Simulation summary

WCrSi4 in C2/m / r2SCAN / volume per atom: 12.6 Å³/atom
potassium neptunium tin sulfide (K3Np3SnS8) in R-3m, Mössbauer hyperfine parameters of 119Sn / r2SCAN+rVV10 / Sn isomer shift relative to CaSnO3 or SnO2: 2.16 mm/s / Sn quadrupole splitting: 0.05 mm/s / EFG V_zz (Sn): -0.58 ×10²¹ V/m² / EFG asymmetry parameter η at the Sn site: 0.00
gold aluminum telluride (AuAlTe2) in P4_2/m / r2SCAN+rVV10 / occupied Te 5p band center relative to the valence band maximum: -2.12 eV
intermetallic La2ScPd4Al3 in P-4m2 / r2SCAN / imaginary part of the dielectric constant due to interband transitions at 0.5 eV: 88 / imaginary part of the dielectric constant due to interband transitions at 0.75 eV: 50 / imaginary part of the dielectric constant due to interband transitions at 1 eV: 35 / imaginary part of the dielectric constant due to interband transitions at 1.25 eV: 27 / imaginary part of the dielectric constant due to interband transitions at 1.5 eV: 22 / imaginary part of the dielectric constant due to interband transitions at 2 eV: 13
potassium indium selenide (KInSe2) in C2/c / r2SCAN+rVV10 / splitting of the top two valence bands: 0.00 eV
palladium copper antimonide (Pd9Cu2Sb) in P4/mmm / r2SCAN / CIELAB lightness L*: 84 / CIELAB a*: 1 / CIELAB b* (+ yellow, − blue): 3 / CIELAB chroma C*: 3
C13H9BCl3N in P-1 / r2SCAN+rVV10 / C 2p orbital occupancy per atom: 2.8 / occupied C 2p band center relative to the valence band maximum: -4.84 eV / H 1s orbital occupancy per atom: 0.7 / occupied H 1s band center relative to the valence band maximum: -5.72 eV / B 2p orbital occupancy per atom: 1.3 / occupied B 2p band center relative to the valence band maximum: -4.77 eV
C18H33N3O5 in P1 / r2SCAN+rVV10 shifted to the HSE06 gap / n(589 nm) at 14° from the b axis: 1.55 / refractive index (589 nm, 17° from c): 1.59 / principal refractive index at 589 nm (20° from a): 1.63
C10H10Br4 in P2_1/c / r2SCAN+rVV10 / formation energy: -0.07 eV atom⁻¹
TlCdFe2I8 in P1 / r2SCAN+U+rVV10 / calculated direct band gap: 1.19 eV / calculated band gap in the presence of spin-orbit coupling: 1.02 eV
V2Co2GaSb in I-42d / HSE06 / calculated E_g: 1.36 eV
Ac(OH)S in P3m1 / r2SCAN / Ac 6d orbital occupancy per atom: 1.4 / occupied Ac 6d band center relative to the valence band maximum: -2.99 eV / Ac 5f orbital occupancy per atom: 0.4 / occupied Ac 5f band center relative to the valence band maximum: -2.80 eV / O 2p orbital occupancy per atom: 4.7 / occupied O 2p band center relative to the valence band maximum: -4.00 eV
La6PdAl2 in P-62m / r2SCAN / partial DOS of La 5d states at E_F per eV and La atom: 1.11 / partial DOS of La 4f states at E_F per eV and La atom: 0.13 / partial DOS of Pd 4d states at E_F per eV and Pd atom: 0.096 / partial DOS of Al 3p states at E_F per eV and Al atom: 0.66
lithium neptunium vanadium selenide (Li4Np3VSe8) in R-3m / r2SCAN / mean energy of the filled selenium 4p states measured from the Fermi level: -2.85 eV
intermetallic RhIr in I4_1/amd / r2SCAN / (ρλ)_max (worst transport axis): 4.93 ×10⁻¹⁶ Ω m²
intermetallic LaNiRhGa2 in P4/nmm / r2SCAN / reflectivity for light of wavelength 450 nm: 55 % / reflectivity for light of wavelength 550 nm: 58 % / reflectivity for light of wavelength 633 nm: 58 % / reflectivity for light of wavelength 650 nm: 58 %
rhodium gallium antimonide (RhGaSb) in F-43m / r2SCAN / bulk modulus B_0: 124 GPa
Sr3HfGe2O9 in P-3m1 / HSE06 / calculated direct band gap: 4.48 eV / calculated band gap in the presence of spin-orbit coupling: 4.27 eV / calculated min. direct gap (incl. SOC): 4.48 eV
RbCuFe(PO4)2 in P2_1/c / r2SCAN+U / effective mass of holes at 2° to the c-axis: 9.1 m_e / m_h* along b: 12 m_e / m_h* (2° from a*): 44 m_e
LiBe2AlSe4 in I-42m / r2SCAN / shortest Be–Se bond length: 2.27 Å / shortest Al–Se bond length: 2.39 Å / shortest Li–Se bond length: 2.44 Å
EuPdSi in P213 / r2SCAN / bulk modulus B_0: 81 GPa
AgSbBr4 in C2/c / r2SCAN+rVV10 shifted to the HSE06 gap / b-axis refractive index at 589 nm: 2.38 / refractive index along the a axis at 589 nm: 2.45 / refractive index at 589 nm normal to the ab plane: 2.90
yttrium platinum germanide (YPt2Ge) in Cmcm / r2SCAN / (ρλ)_max (worst transport axis): 33.1 ×10⁻¹⁶ Ω m²
intermetallic VNiRuAl in F-43m / r2SCAN / Al 3p orbital occupancy per atom: 2.5 / mean energy of the filled aluminum 3p states measured from the Fermi level: -3.81 eV
Cs2RbPuO5 in Immm / r2SCAN+U / magnetic moment: 0.00 μ_B/atom
copper cobalt zirconium oxide (Cu3Co4ZrO12) in Im-3 / r2SCAN+U (remark: One compound that might be among its lowest competing phases, Cu5Co19O32 (structure by analogy, space group R3m, with 56 atoms in its primitive cell), went uncalculated, so the energy above the hull may be too low) / distance to the convex hull: 77 meV per atom
Rh9PdPt2 in P4/mmm / r2SCAN / plasma frequency: 7.38 eV / rms Fermi velocity ⟨v_F²⟩^(1/2): 4.49 ×10⁵ m/s / ρ_0λ product: 4.46 ×10⁻¹⁶ Ω m² / minimum plasma frequency: 7.05 eV / maximum plasma frequency: 7.54 eV / ρλ product along the best axis: 4.25 ×10⁻¹⁶ Ω m²
intermetallic IrPd2Zn5 in I4/mmm / r2SCAN / real part of the dielectric function at 633 nm: -9.9 / imaginary relative permittivity (2nk) at 633 nm: 15
Li2SnS3 in C2/c / HSE06 / calculated E_g: 2.32 eV; vs measured: band gap 2.38 eV
intermetallic Ba2Au6ZnAl in R-3m / r2SCAN / formation energy: -0.61 eV atom⁻¹
MnCrTeO6 in C2/c / r2SCAN+U shifted to the HSE06 gap / calculated absorption threshold measured from the band-gap energy: 0.09 eV / direct absorption onset at α = 10 μm⁻¹: 1.59 eV / coefficient of direct absorption for 589 nm light: 34 per μm / maximum theoretical PV efficiency for a 0.5-micrometer-thick absorber (direct absorption only): 29.4 %
TiNF in Pmmn / r2SCAN+rVV10 shifted to the HSE06 gap / refractive index along the a axis at 589 nm: 2.59 / b-axis refractive index at 589 nm: 3.59 / refractive index n_c at 589 nm: 2.23